At the r2SCAN+D4 level, GaS2 [P-1] shows a density of 3.31 g/cm³ and an energy above competing phases of 120 meV/atom. According to a learned potential, on a structure that the potential relaxed and DFT didn't, Hf3N4 [Cmcm] has a volume by a learned potential, on a structure that it relaxed and DFT didn't of 11.84 Å³ per atom, a formation energy by a learned potential, on a structure that it relaxed and DFT didn't of -1.777 eV per atom and an energy above rivals by a learned potential, on a structure that it relaxed and DFT didn't of 11 meV per atom. As measured, Hf3N4 (I-43d) has a volume of 10.75 Å³/atom (diffraction). At the r²SCAN level, Ba2GdO4 [I4/mmm] shows a density of 6.35 g/cm³, an energy above competing phases of 86 meV/atom, a cohesive energy of 5.67 eV/atom and a states at Fermi level of 0.65 per eV per atom. According to r2SCAN+D4, TiSCl [Pmmn] has a density of 3.17 g/cm³, an energy above competing phases of 31 meV/atom and a states at Fermi level of 0.34 per eV per atom.